Calculated properties

sodium lanthanum oxide NaLaO2, slab model of the (110) surface, thickness of about 8 Å, with substitution of the outermost La by Dy / r²SCAN / highest spin moment of any atom: 4.841 μB
rhombohedral intermetallic TaCu (R-3m, no. 166) / ADP (force field) (remark: doubtful: it relaxed to a cell whose proportions differ from the given one's by over 8%) / atomic volume: 16.0 A^3/atom
(100)-oriented monoclinic intermetallic CoPd3Ni2 surface (C2/m, no. 12), 6.4-Å-thick slab / LDA / mean NN distance: 2.485 Å / film thickness measured between the outermost atomic centers: 4.394 Å / minimum distance between any two atoms: 2.464 Å
(110)-oriented tetragonal intermetallic MoNi surface (P4/mmm, no. 123), 11.1-Å-thick slab / GGA-PBEsol / N(E) within ~0.2 eV of EF: 1.020 states/eV per atom
(100)-oriented tetragonal ordered Sr0.5Ca0.5TiO3 surface (I-42m, no. 121), 10.9-Å-thick slab / r²SCAN / electron affinity: 3.50 eV
Li4SeS (P4/mmm) / GGA-PBE / atomic volume: 16.8 A^3/atom
(010)-oriented orthorhombic ordered Sn0.5Si0.5O2 surface (Cmmm, no. 65), 12.7-Å-thick slab / LDA / mean NN distance: 1.831 Å / film thickness measured between the outermost atomic centers: 11.99 Å / minimum distance between any two atoms: 1.731 Å
GeSiCSn (P3m1), (11-20) surface, 3.7 Å film / GGA-PBE / electron affinity: 4.14 eV
Au2Ag7In2Sn (Amm2) / GGA-PBE / formation enthalpy: 0.02 eV per atom
monoclinic chromium chloride CrCl3 (C2/m, no. 12) / vdW-DF / total magnetic moment per atom: 0.75 μB/atom; vs experimental value: CrCl3 (rhombohedral low-temperature phase, R-3): saturation moment per atom 0.75 μB (in a saturating field, 2 K, magnetization)
(010)-oriented monoclinic potassium yttrium silver oxide KY2AgO4 surface (C2/m, no. 12), 6.8-Å-thick slab / GGA-PBEsol / surface energy per unit area: 0.92 J/m^2
ZrSiC2 (R3m), (11-20) surface, 4.9 Å film / SevenNet-l3i5 (machine-learned potential) / surface energy per unit area: 1.17 J/m^2
(100)-oriented tetragonal intermetallic Zr2Zn surface (I4/mmm, no. 139), 6.6-Å-thick slab / GGA-PBE / E_vac − EF: 3.77 eV
(100)-oriented tetragonal yttrium scandium nitride YScN2 surface (P4/nmm, no. 129), 8.4-Å-thick slab / HSE06 / calculated minimum direct band gap: 0.775 eV
Ge2As2Te5 (P-3m1) / PBEsol0 / calculated maximum gap around the Fermi energy: 1.147 eV / calculated highest occupied to lowest unoccupied eigenvalue gap: 1.147 eV
rhombohedral CuScAsCl (R3m, no. 160), ultrathin sheet, 2L / LDA (remark: doubtful) / E_vac − EF: 3.87 eV
(110)-oriented zinc-blende BP surface, 14.4-Å-thick slab / PET-OMAD-S (machine-learned potential) / surface energy per unit area: 2.24 J/m^2
cubic manganese chromium oxide MnCr2O4 (F-43m, no. 216), neutral O monovacancy (site 2 of 2), 28-atom host supercell / AM05 / net μ_spin per cell: 24 μB / highest spin moment of any atom: 4.413 μB
monoclinic ordered In0.2Ga0.6Al0.2P0.2As0.8 (Cm, no. 8) / GGA-PBEsol / harmonic mean of the directional hole effective masses: 0.309 m_e / mixing enthalpy with respect to Imm2 Ga4AlPAs4 and Imm2 In4AlPAs4: 8.237 meV per atom
monoclinic Si2COS (Cc, no. 9) / GGA-PBEsol (remark: doubtful) / harmonic mean of the directional hole effective masses: 1.646 m_e
Ba2ZnO3 (C2/c) / revTPSS / calculated minimum direct band gap: 3.028 eV
rhombohedral indium aluminum nitride In5AlN6 (R3, no. 146) / GGA-PBEsol / lattice constant a: 5.997 Å / c lattice constant: 16.78 Å
rhombohedral ZrSeTe (R3m, no. 160), ultrathin sheet, 2L / PBE+D3(BJ) (remark: doubtful) / valence band maximum below the vacuum level: 5.47 eV
FeB4 (Pnnm) / GGA-PBEsol / atomic volume: 7.1 A^3/atom; vs experimental value: volume 7.28 Å³/atom (diffraction)
trigonal magnesium antimonide Mg3Sb2 (P-3m1, no. 164), Sn substitutional on Sb, 1 in every 12 substituted / r²SCAN / calculated maximum gap around the Fermi energy: 0.359 eV / calculated highest occupied to lowest unoccupied eigenvalue gap: 0.000 eV; vs experimental value: undoped Mg3Sb2 (α, P-3m1): band gap 0.82 eV (298 K)
hexagonal yttrium manganese tin germanide YMn6Sn4Ge2 (P6/mmm, no. 191) / GGA-PBEsol / N(E) within ~0.4 eV of EF: 0.583 states/eV per atom / near-EF spin polarization: -10.04 % / highest spin moment of any atom: 2.147 μB; vs experimental value: ordered moment 2.19 μB (hexagonal, Ge on 2c, single crystal, for Mn, 1.5 K, single-crystal neutron diffraction)
SnZrS2Se2 (P3m1), Nb substituting for Sn, 1 in 4 / rVV10 (remark: doubtful: the moment doesn't fit the electron count, so bands are partly filled on this k-mesh) / calculated highest occupied to lowest unoccupied eigenvalue gap: 0.000 eV
tetragonal copper tin oxide CuSnO2 (P4mm, no. 99), ultrathin sheet, 2L / rev-vdW-DF2 / cleavage energy Ecl: 0.27 J/m^2
(10-10)-oriented hexagonal palladium silicide Pd2Si surface (P-62m, no. 189), 5.6-Å-thick slab / PET-MAD-S 1.6 (machine-learned potential) / surface energy per unit area: 1.65 J/m^2
(0001)-oriented rhombohedral intermetallic TaMo4 surface (R-3m, no. 166), 13.7-Å-thick slab / GGA-PBEsol / N(E) within ~0.2 eV of EF: 0.722 states/eV per atom
rhombohedral ordered ScGa0.5Al0.5O3 (R3, no. 146) / GGA-PBEsol (remark: doubtful) / harmonic mean of the directional hole effective masses: 1.062 m_e
GeSi2N4 (Pm), Bi substituting for Ge (site 2 of 2), 12.5% Bi / LDA / net μ_spin per cell: 1 μB / highest spin moment of any atom: 0.170 μB